Calculated properties

Calculations on Hg5MgSe5Te in Pmm2 with r2SCAN meta-GGA yield an average volume per atom of 30.2 Å^3/atom.

Calculations on In2Al2NAs3 in Amm2 with PET-OMat-S (machine-learned potential) yield an average volume per atom of 22.5 Å^3/atom.

Calculations on Ag3Zn2F7 in I4/mmm (under an applied pressure of 4 GPa) with PET-MAD-S 1.6 (machine-learned potential) yield an average volume per atom of 12.6 Å^3/atom.

Calculations on Zn3HfSnO7 in I4mm with MACE-MPA-0 (machine-learned potential) yield an average volume per atom of 13.1 Å^3/atom.

With HSE06 hybrid DFT, we obtain for Cd3ZnS3Te in P3m1 (at 2 GPa) an average volume per atom of 25.4 Å^3/atom.

With DFT (PBEsol), we obtain for Ru3Pt2NiAl2 in P4/mmm an average volume per atom of 13.3 Å^3/atom.

With r2SCAN+SOC, we obtain for WRu6Al5 in Cmmm an average volume per atom of 13.5 Å^3/atom.

Calculations on V2CAs2 in R-3m (+1.5% (0001) biaxial strain) with rev-vdW-DF2 yield an average volume per atom of 15.0 Å^3/atom.

Calculations on Ti3Ni4Ge4 in Immm (under an applied pressure of 6 GPa) with PET-OMat-S (machine-learned potential) yield an average volume per atom of 13.5 Å^3/atom.

With r2SCAN+D3(BJ), we obtain for CClF3 in Cmc21 (under an applied pressure of 2 GPa) an average volume per atom of 13.7 Å^3/atom.

With MEAM (force field), we obtain for fcc Ir in Fm-3m (-1.5% biaxial strain in the (110) plane) an average volume per atom of 13.9 Å^3/atom. As measured, unstrained Ir (Fm-3m) has a volume of 14.15 Å³/atom (diffraction).

Calculations on CS14 in R-3m (under an applied pressure of 1.5 GPa) with PBEsol+D3(BJ) yield an average volume per atom of 20.8 Å^3/atom. In experiments on CS14 (R-3m) at ambient pressure, the volume is 25.30 Å³/atom (diffraction).